Calculated properties

r2SCAN+rVV10 predicts that Cu2HgSiO4 (space group I-42m) has an average volume per atom of 11.9 Å³/atom.
DFT-r2SCAN predicts that disilicon dinitride oxide (Si2ON2) (space group Ima2) has an average volume per atom of 11.6 Å³/atom. Measurements on Si2ON2 (Cmc21) find a volume of 11.81 Å³/atom (diffraction).
r2SCAN+rVV10 gives NH4Rb4Mn2Cl9 (space group I-4m2) an average volume per atom of 23.7 Å³/atom.
DFT-PBEsol predicts that ordered WIrIn0.75Ga0.25 (space group P-43m) has an average volume per atom of 18.3 Å³/atom.